DFT results

At the GGA-PBEsol level, MnNiO₂ (I4₁/amd) shows a mean atomic volume of 9 Å3/atom.

At the DFT-LDA level, ordered PbS₀.₅Se₀.₅ (P4/mmm) (under an applied pressure of 4 GPa) shows a mean atomic volume of 24 Å3/atom.

According to GGA-PBE, cubic PbHfO3 (Pm-3m) has a mean atomic volume of 14 Å3/atom. In the lab, PbHfO3 (Pbam) shows a volume of 14.10 Å³/atom (100 K, diffraction).

At the PBE+D3(BJ) level, ordered PtS₀.₅SeTe₀.₅ (Pm) ((100) in-plane biaxial strain of -2.4%) shows a mean atomic volume of 20 Å3/atom.

According to PET-MAD-S 1.6 (machine-learned potential), anhydrite (calcium sulfate) ((010) in-plane biaxial strain of -3%) has a mean atomic volume of 12 Å3/atom. In experiments on unstrained CaSO4 (Cmcm), the volume is 12.72 Å³/atom (diffraction).

According to GGA-PBEsol, tantalum phosphide (P6̄m2) has a mean atomic volume of 15 Å3/atom.

At the GGA-PBEsol level, ordered Cd₀.₄Zn₀.₆Se (R3m) shows a mean atomic volume of 25 Å3/atom.

According to r²SCAN, Cd2SO (P4/mmm) (-1% biaxial strain in the (110) plane) has a mean atomic volume of 17 Å3/atom.

At the GGA-PBE level, EuGa₂S₂Se₂ (Pm) shows a mean atomic volume of 25 Å3/atom.

According to r²SCAN, Cd₂ZnSSe₂ (Cm) ((100) in-plane biaxial strain of +2%) has a mean atomic volume of 26 Å3/atom.

According to GGA-PBEsol, GeSi₂O₆ (C222) ((100) in-plane biaxial strain of +1.2%) has a mean atomic volume of 15 Å3/atom.

According to vdW-DF-cx, Rb₂Ni₃S₄ (Fmmm) has a mean atomic volume of 21 Å3/atom.

According to GGA-PBEsol, YSc₂N₃ (Cmcm) has a mean atomic volume of 12 Å3/atom.

According to DFT-LDA, Cr2S3 (R-3) (+0.8% uniaxial strain along [0001]) has a mean atomic volume of 15 Å3/atom.

At the MACE-MPA-0 (machine-learned potential) level, Ta₃W₃C₅ (Cm) shows a mean atomic volume of 12 Å3/atom.

At the GGA-PBEsol level, In₂NP (R3m) shows a mean atomic volume of 20 Å3/atom.

At the rigid-ion Morse (force field) level, cubic perovskite BTO ((001) in-plane biaxial strain of +1%) shows a mean atomic volume of 13 Å3/atom. Experiment gives unstrained BaTiO3 (Pm-3m) a volume of 12.87 Å³/atom (diffraction).

At the GGA-PBE level, Ta₂GeTe (Imm2) ((010) in-plane biaxial strain of +1.5%) shows a mean atomic volume of 20 Å3/atom.

According to PET-OMAD-S (machine-learned potential), ordered PtNi₃Ge₀.₅Si₃.₅ (Pm) (under an applied pressure of 10 GPa) has a mean atomic volume of 12 Å3/atom.

At the r²SCAN level, calcite-type cadmium carbonate ((101̄0) in-plane biaxial strain of -0.75%) shows a mean atomic volume of 11 Å3/atom. Experimentally, unstrained CdCO3 (R-3c) has a volume of 11.39 Å³/atom (diffraction).

According to GGA-PBEsol, Co₂NiSi₆ (P3̄m1) (under an applied pressure of 8 GPa) has a mean atomic volume of 12 Å3/atom.

According to PET-MAD-S 1.6 (machine-learned potential), TaW5 (P2/m) has a mean atomic volume of 16 Å3/atom.

At the GGA-PBEsol level, Ga₂AlAs₂Sb (Imm2) (uniaxial [100] strain of +2.25%) shows a mean atomic volume of 25 Å3/atom.

According to GGA-PBE, GeBi₂Te₄ (I4̄m2) has a mean atomic volume of 34 Å3/atom. When GeBi2Te4 (R-3m) is measured, the volume is 29.61 Å³/atom (diffraction).